Simulation summary

WC run on Ni₈Cd in I4/mmm, No. 139 finished: theoretical band gap = 0.0 eV
r2SCAN+SOC run on InCl (indium(I) chloride) in Fm3̄m, No. 225 finished: volume = 33 Å³/atom [observed: InCl (P213): volume = 29.56 Å³/atom (diffraction)]
SevenNet-l3i5 (machine-learned potential) run on Mn₃TeO₈ in P2, No. 3 finished: volume = 11 Å³/atom
r2SCAN meta-GGA run on CaNi₂As₂ in P4/nmm, No. 129 finished: volume = 16 Å³/atom
MGGAC run on Ga₂TeSe₂ in P1, No. 1 finished: theoretical smallest direct gap = 2.354 eV
PBEsol+DMFT run on RuTiTaO₆ in P4₂nm, No. 102 finished: largest lasting moment of a d shell in the paramagnet = 0.909 μB, largest instantaneous moment of a d shell = 1.406 μB
HSE06 hybrid DFT run on Sc₆AlSn in P4/mmm, No. 123, [001], [100] shear strain component = +4.5% finished: theoretical band gap = 0.0 eV
SevenNet-0 (machine-learned potential) run on MnIr₂Al₄ in R3̄m, No. 166 finished: shear modulus (Hill average) = 45.26 GPa, Young's modulus (Hill average) = 124.6 GPa, elastic constant C11 = 248.0 GPa, elastic constant C12 = 143.7 GPa, elastic constant C13 = 128.7 GPa, elastic constant C33 = 222.8 GPa
DFT-LDA run on hexagonal sodium carbonate finished: volume = 11 Å³/atom [observed: Na2CO3 (C2/m): volume = 11.52 Å³/atom (diffraction)]
r2SCAN meta-GGA run on AlFeO3 in R3c (remark: not the ground state) finished: largest spin moment on one atom = 4.080 μB
PET-MAD-S 1.6 (machine-learned potential) run on CaCuAs in P6̄2m, No. 189 finished: formation energy = -0.8 eV/atom
GGA-PBEsol run on V5ReRu4 in P4/mmm finished: density of states within about 0.2 eV of the Fermi level = 1.383 states/eV per atom, shear modulus (Hill average) = 105.8 GPa, Young's modulus (Hill average) = 281.9 GPa, elastic constant C11 = 407.3 GPa, elastic constant C12 = 221.3 GPa, elastic constant C13 = 215.2 GPa
HSE06 hybrid DFT run on Co₇AgCuSn₃ in Imm2, No. 44 finished: density of states within about 0.4 eV of the Fermi level = 0.298 states/eV per atom, spin polarisation near the Fermi level = -33.46 %, largest spin moment on one atom = 2.127 μB
GGA-PBEsol run on Be₃CdHg₃S₇ in R3m, No. 160, [0001] axis strained uniaxially by +0.5% finished: energy relative to the unstrained cell = 0.185 meV/atom, uniaxial stress, positive in tension = 0.610 GPa
r2SCAN meta-GGA run on TaNb2Mo3 in P2/m, -0.5% biaxial strain in the (001) plane finished: lattice constant a = 2.807 Å, lattice constant b = 4.465 Å, lattice constant c = 7.967 Å, density = 10.89 g/cm³, mean distance to the nearest neighbour = 2.751 Å, shortest distance from Mo to its first shell of neighbours = 2.749 Å
r2SCAN meta-GGA run on AsS (arsenic monosulfide) in C2/c, No. 15, under 4.5 GPa pressure finished: hole mass (harmonic mean over directions) = 0.568 m_e
GGA-PBEsol run on AgRu in P4/mmm, No. 123 (remark: doubtful) finished: magnetic moment = 0.1 μB/atom
HSE06+D3 run on C7H9NO2Se in P1 finished: lattice constant a = 5.170 Å, lattice constant b = 8.330 Å, lattice constant c = 9.889 Å, density = 1.817 g/cm³, mean distance to the nearest neighbour = 1.186 Å, shortest distance from N to its first shell of neighbours = 1.022 Å
HSE06 hybrid DFT run on Sn2MnSe3S3 in Cm (remark: doubtful: it includes the strain energy of another functional's geometry) finished: formation energy = -0.4 eV/atom
Stillinger-Weber (force field) run on HgZn₄S₂Te₃ in Cm, No. 8 (remark: without LO-TO splitting) finished: highest zone-center phonon = 424 cm-1
MACE-MPA-0 (machine-learned potential) run on PdAu8 in I4/mmm finished: lowest optical phonon at the zone centre (negative if imaginary) = 63.70 cm⁻¹
r2SCAN meta-GGA run on Pt₂Ru₂GeSi₃ in Pm, No. 6, lattice parameters set to Pt₂Ni₂GeSi₃ values finished: density of states within about 0.2 eV of the Fermi level = 0.546 states/eV per atom
HSE06+BSE run on C₇H₅BrO₂ in P2₁, No. 4 finished: binding energy of the lowest direct exciton = 1.485 eV, energy of the lowest bright exciton = 2.417 eV
r2SCAN meta-GGA run on Li4HF3 in Pm-3m, +1.5% uniaxial strain along [111] (remark: doubtful: the differences between the cells may be largely numerical noise or rounding) finished: electron effective mass = 1.31 m_e